Calculated properties

We ran PET-MAD-S 1.6 (machine-learned potential) on rhombohedral ordered In0.5Ga0.25Al0.25Sb (space group R3m) and found that its VRH shear modulus G is 23.02 GPa, its VRH Young's modulus is 59.01 GPa, its c11 is 79.21 GPa, its c12 is 29.39 GPa, its c13 is 25.39 GPa and its c33 is 86.98 GPa. We ran PBEsol on trigonal HfWB (space group P3m1) and found that its mean atomic volume is 14.4 Å3/atom. We ran PET-OMAD-S (machine-learned potential) on tetragonal Sc2CuZnSi4 (space group P-4m2) (remark: without LO-TO splitting) and found that its top zone-centre optical mode is 366 cm^-1. We ran r2SCAN on zinc blende indium antimonide (space group F-43m) (+3% isotropic strain within the (001) plane) and found that its mean atomic volume is 36.2 Å3/atom. In experiments on unstrained InSb (F-43m), the volume is 33.85 Å³/atom (diffraction). When hexagonal tungsten disulfide (space group P63/mmc) (-1.2% isotropic strain within the (0001) plane) is calculated with optB86b-vdW, the mean atomic volume is 17.6 Å3/atom. Measurements on unstrained WS2 (P63/mmc) find a volume of 17.68 Å³/atom (diffraction). We ran GFN1-xTB (tight binding) on trigonal GeSi11 (space group P3m1) and found that its mean atomic volume is 22.1 Å3/atom. When zinc-blende GaP (space group F-43m) (+2% uniaxial strain along [110]) is calculated with PBE0@PBE, the calculated direct gap Eg,dir is 3.265 eV. As measured, unstrained GaP (F-43m) has a smallest direct gap of 2.89 eV. We ran r2SCAN on SiGeN2O (space group Cc) (+2% uniaxial strain along [100]) and found that its effective mass of electrons is 0.41 mₑ. When rhombohedral ordered LiNb0.5Ta0.5O3 (space group R3) is calculated with HSE06@PBE, the calculated direct gap Eg,dir is 6.016 eV. We ran mBJ on monoclinic ordered AlAs0.5Sb0.5 (space group Cm) (+1.6% isotropic strain within the (100) plane) and found that its calculated direct gap Eg,dir is 1.194 eV. We ran PBE+U on orthorhombic BaLaCrO4 (space group Cmcm) and found that its ΔEf is -3.10 eV/atom. We ran LDA on hexagonal Nb3AlC2 (space group P63/mmc) (remark: doubtful: it includes the strain energy of another functional's geometry) and found that its ΔEf is -0.65 eV/atom. When rhombohedral ordered Cd0.5Zn0.5Te (space group R3m) (+1% isotropic strain within the (0001) plane) is calculated with PBE, the directional harmonic mean hole mass ⟨1/mh*⟩⁻¹ is 0.163 mₑ, the energy relative to the unstrained structure is 1.377 meV atom⁻¹ and the average in-plane stress (tensile positive) is 0.685 GPa. When inverse spinel iron(II,III) oxide is calculated with PBEsol, the mean atomic volume is 10.1 Å3/atom. When Fe3O4 (Fd-3m) is measured, the volume is 10.57 Å³/atom (diffraction). When InGa4Sb5 (space group R3m) is calculated with PBEsol, the unit-cell parameter a is 4.381 angstrom, the unit cell dimension c is 53.72 angstrom, the density is 5.595 g/cc, the mean NN distance is 2.661 angstrom, the shortest center-to-vertex distance in the Ga coordination polyhedron is 2.641 angstrom and the distance from Ga to its farthest first-shell neighbor is 2.670 angstrom. We ran rVV10 on rhombohedral Hf3NbN4 (space group R-3m) and found that its D(E) averaged from about 0.2 eV below to about 0.2 eV above EF is 0.344 states/eV per atom.